Calculated properties

With hybrid DFT (HSE06), we obtain for the neutral O self-interstitial in LiNiSO4F (P-1) (32-atom cell, from the pure elements) a formation enthalpy of 2.71 eV.

Calculations on the (101) surface of RuNi2Al3 (P4/mmm) (11.2 Å film) with hybrid DFT (HSE06) (remark: doubtful: it includes the strain energy of another functional's geometry) yield a γ_surf of 2.63 J/m2.

Calculations on Al substituting for Zn (14-fold site) in Pd4Zn2GaSn (P4/mmm) (1 in 8) with DFT (r2SCAN) yield a substitutional energy of -0.39 eV.

With hybrid DFT (HSE06), we obtain for Ru on the Au site in A15 Ta3Au (Pm-3n) (1 in 8) a density of states N(E) averaged over approximately EF ± 0.4 eV of 0.827 states/eV per atom.

Calculations on IrNiCu4 (P4/mmm) with SevenNet-l3i5 (machine-learned potential) yield a wavenumber of the lowest-lying optical phonon at the Brillouin zone centre (negative if imaginary) of 62.55 1/cm.

With DFT-PBEsol, we obtain for W on the Ge site in MnCoGe (P63/mmc) (1 in 12) an a-axis lattice constant of 4.027 Å, a c-axis lattice parameter of 5.003 Å, a ⟨dNN⟩ (dopant site, 11-fold coordination) of 2.550 Å and a volume change per atom of -0.055 %.

Calculations on Nb on the Ge site in Ag2GeTe3 (Cc) (1 in 6) with DFT-PBEsol yield a substitutional energy of 0.26 eV.

Calculations on ZrTi4 (I4/m) with EAM (force field) (remark: without LO-TO splitting) yield a highest phonon wavenumber at q = 0 (without LO–TO splitting) of 248 1/cm.

Calculations on Se on the P site (site 5 of 5) in Ga5Al3P5As3 (Pm) (1 in 10) with r2SCAN+D4 yield a calculated maximum gap around the Fermi energy of 0.338 eV and a calculated E_gap (HOMO-LUMO) of 0.000 eV.

Calculations on a neutral Ag vacancy in LaAgGa6 (P4/mmm) (32-atom cell, from the pure elements) with DFT (r2SCAN) yield a formation enthalpy of 0.33 eV.

With DFT (r2SCAN), we obtain for Sb on the As site in gamma-SrRh2As2 (1 in 10) an a-axis lattice constant of 4.067 Å, a c-axis lattice parameter of 12.26 Å, a ⟨dNN⟩ (dopant site, 4-fold coordination) of 2.615 Å and a volume change per atom of 1.708 %.

With DFT-PBEsol, we obtain for a neutral Sb antisite on the P site in B4PAsSb2 (I-42m) (40-atom cell, from the pure elements) a formation enthalpy of 1.44 eV.

Calculations on La on the Ba site (site 2 of 2) in Ba2NiP (R3m) (1 in 14) with r2SCAN+SOC yield a density of states N(E) averaged over approximately EF ± 0.4 eV of 0.613 states/eV per atom.

With N12-SX, we obtain for the (11-20) surface of FrPbCO3F (P-6m2) (5.4 Å film) an IP of 6.09 eV.

With DD-RSH-CAM, we obtain for a neutral interstitial F atom in orthorhombic KNbO3 (30-atom cell) a calculated maximum gap around the Fermi energy of 4.787 eV, a calculated E_gap (HOMO-LUMO) of 4.787 eV, a net μ_spin per cell of 1 μB and a maximum site-projected spin moment of 0.566 μB.

Calculations on the (11-20) face of B4PAs2Sb (R3m) (3.4 Å film) with hybrid DFT (HSE06) yield a calculated Eg (direct) of 2.177 eV.

Calculations on Sr3Ga4 (Immm) with DFT-PBEsol yield a V/N of 27.9 A^3/atom.

Calculations on Nb3Te4 (P63/m) with DFT (r2SCAN) yield a calculated band gap Eg of 0.00 eV. As measured, it has a band gap of 0 eV (Nb3Te4 type, a metal, no gap).

With WC, we obtain for Cd on the Zn site in BaZnPb (P63/mmc) (1 in 8) a calculated E_gap (HOMO-LUMO) of 0.000 eV.

Calculations on a neutral Sr vacancy (site 3 of 3) in Sr4Bi2O (P21/m) (28-atom cell, from the pure elements) with hybrid DFT (HSE06) yield a formation enthalpy of 3.14 eV.

With LDA+U, we obtain for a (001) film of ErTiGe (about 8 Å thick, with Gd for the outermost Er) a density of states N(E) averaged over approximately EF ± 0.2 eV of 0.853 states/eV per atom, a spin polarization P close to the Fermi level of 13.73 % and a maximum site-projected spin moment of 6.953 μB.

Calculations on a neutral Zn antisite on the Te site (site 2 of 4) in HgZn5Te6 (R3) (24-atom cell) with DFT (LDA) (remark: doubtful) yield a net μ_spin per cell of 0.026 μB and a maximum site-projected spin moment of 0.007 μB.

With DFT-PBEsol, we obtain for the (100) surface of MgNiO3 (Pnma) (5.1 Å film) a calculated Eg (direct) of 0.386 eV.

With hybrid DFT (HSE06), we obtain for KCuHfS3 (Cmcm) a calculated maximum gap around the Fermi energy of 1.688 eV and a calculated E_gap (HOMO-LUMO) of 1.688 eV. In the lab, it shows a band gap of 1.7 eV (powder, diffuse reflectance).

With r2SCAN+rVV10, we obtain for LiBa5Nb4O15 (R-3m) a density of states N(E) averaged over approximately EF ± 0.4 eV of 0.149 states/eV per atom.

Calculations on the (100) face of Pd3S (Cmcm) (11.0 Å film) with DFT-PBEsol yield a γ_surf of 1.54 J/m2.

Calculations on a neutral Ba vacancy (13-fold site) in Ba2SrMg (P4mm) (32-atom cell) with DFT (r2SCAN) yield a mean outward NN displacement Δr around the defect of -0.031 Å and a largest atomic shift in the host crystal of 0.135 Å.

With DFT-PBEsol, we obtain for the (001) face of VIr2Al8 (Immm) (11.1 Å film) a density of states N(E) averaged over approximately EF ± 0.2 eV of 0.464 states/eV per atom.

Calculations on the (11-20) face of Hf2CSb (P63/mmc) (8.4 Å film) with DFT-PBEsol yield an E_vac − EF of 4.10 eV.

Calculations on a neutral Zn-on-Ti antisite in Ti4Pd4Zn (I4/mmm) (27-atom cell) with vdW-DF2 yield a density of states N(E) averaged over approximately EF ± 0.4 eV of 0.976 states/eV per atom.

Calculations on a neutral Mn vacancy in MnAu5Zn2 (Pbam) (32-atom cell, from the pure elements) with hybrid DFT (HSE06) (remark: doubtful: it includes the strain energy of another functional's geometry) yield a formation enthalpy of 0.97 eV.

With DFT (LDA), we obtain for a neutral H vacancy (site 1 of 3) in SrMg2H6 (P4/mmm) (72-atom cell) a net μ_spin per cell of 0.926 μB and a maximum site-projected spin moment of 0.030 μB.